r²SCAN gives α2-Ti3Ga a total magnetic moment per atom of 0.00 Bohr magnetons per atom.
r²SCAN gives LiInSe2 (space group #166) a total magnetic moment per atom of 0.00 Bohr magnetons per atom.
r2SCAN+rVV10 gives K2VO2F3 (space group #62) a total magnetic moment per atom of 0.00 Bohr magnetons per atom.
r²SCAN gives CsSiH3 (space group #160) a total magnetic moment per atom of 0.00 Bohr magnetons per atom.
When Mn2FeSbO6 (ilmenite-type, Fe/Sb disordered, R-3) is measured, the saturation moment per atom is 0.435 μB (ceramic, 10 K, SQUID magnetometry). r2SCAN+U gives Mn2FeSbO6 (space group R3) a total magnetic moment per atom of 0.50 Bohr magnetons per atom.
r2SCAN+D4 predicts that (NO2)ClF4 (space group #12) has a total magnetic moment per atom of 0.00 Bohr magnetons per atom.
HSE gives TlCuHfSe3 (space group #63) a total magnetic moment per atom of 0.00 Bohr magnetons per atom.
r²SCAN predicts that Cu2PdGe (space group #59) has a total magnetic moment per atom of 0.00 Bohr magnetons per atom.
r²SCAN gives ordered Sc0.5Al0.5N (space group #156) a total magnetic moment per atom of 0.00 Bohr magnetons per atom.
r2SCAN+rVV10 predicts that KNb2Cl11 (space group #2) has a total magnetic moment per atom of 0.00 Bohr magnetons per atom.
GGA-PBEsol gives gamma-TiAl (space group #123) a total magnetic moment per atom of 0.00 Bohr magnetons per atom.
HSE gives thenardite-type Cd2SiO4 a total magnetic moment per atom of 0.00 Bohr magnetons per atom.
r2SCAN+rVV10 gives PtAl6 (space group #123) a total magnetic moment per atom of 0.00 Bohr magnetons per atom.
r2SCAN+D4 gives PtTe2 (space group #164) a total magnetic moment per atom of 0.00 Bohr magnetons per atom.
r²SCAN gives Na2MgSiS4 (space group #82) a total magnetic moment per atom of 0.00 Bohr magnetons per atom.
r²SCAN predicts that Pt2GaSb (space group P-6m2) has a total magnetic moment per atom of 0.00 Bohr magnetons per atom.